Within WC, ZrCu4Zn (F-43m) is found to have a density of states within about 0.4 eV of the Fermi level of 0.369 states/eV per atom.

Within PET-OMat-S (machine-learned potential), the Co_Mn defect (site 1 of 2) in Mn2FeNi (I-4m2) (1 out of 16) (remark: doubtful: it relaxed to a cell whose proportions differ from the given one's by over 8%) is found to have a substitution energy of 0.29 eV.

An isolated sheet of In2PbF4 (I4/mmm) (layer count 3) was studied in HSE, where its calculated band gap equals 1.41 eV.

The (100) surface of Ni3Cu4 (C2/m) (16.1 Å film) was studied in GGA-PBEsol, where its surface energy equals 2.38 J/m2.

Br substituting for O in 2H-BaNiO3 (P63/mmc) (5.56% Br) was studied in r²SCAN, where its net spin moment of the cell equals 1 μB and its largest spin moment on one atom equals 0.424 μB.

The (100) surface of Cs3H2F (I4/mmm) (8.7 Å thick film) was studied in HSEsol, where its ionization energy equals 3.44 eV.

Within DD-RSH-CAM, wurtzite zinc oxide is found to have a calculated widest gap near the Fermi level of 4.006 eV and a calculated gap between filled and empty levels of 4.006 eV. Experiment gives it a band gap of 3.2 eV (bulk).

Within r²SCAN, the (110) surface of Y2Cu2Ga (Cmmm) (11.6 Å thick film) is found to have a mean distance to the nearest neighbour of 2.653 Å, a distance between the film's outermost nuclei of 10.28 Å and a shortest distance between two atoms of 2.462 Å.

Within PET-OMat-S (machine-learned potential), a neutral Nb-on-Ta antisite (next to 6 Nb and 2 Ta) in Ta3Nb13 (Amm2) (32-atom cell, Ta-rich) is found to have a formation energy of -0.01 eV.

Within HISS, an isolated sheet of 14H polytype of lead iodide (layer count 3) is found to have a calculated smallest direct gap of 3.306 eV. Experimentally, PbI2 (R-3m) has a band gap of 2.8 eV (film, 2 layers, scanning tunnelling spectroscopy).

Within r²SCAN, the Hf_In defect (site 1 of 3) in In3GaAl3P7 (Imm2) (1 out of 6) (remark: doubtful) is found to have a net spin moment of the cell of 0.167 μB and a largest spin moment on one atom of 0.063 μB.

Within TM, V2WB6 (P6/mmm) (remark: doubtful) is found to have a density of states within about 0.2 eV of the Fermi level of 0.411 states/eV per atom.

Within BLYP+D3(BJ), an isolated sheet of aluminum monoselenide (AlSe) (P63mc) (layer count 2) is found to have an ionization energy of 5.09 eV.

Within HSE, the Pt_Cu defect in Rh4CuZnGa2 (P4/mmm) (1 out of 4) is found to have a density of states within about 0.4 eV of the Fermi level of 0.390 states/eV per atom.

Within MACE-MPA-0 (machine-learned potential), MnZnF4 (P21/c) (remark: not the ground state; without LO-TO splitting) is found to have a highest zone-center phonon frequency of 450 cm-1.

Within r²SCAN, Rb2LiIrH6 (P-3m1) is found to have a volume of 15.2 Å³/atom.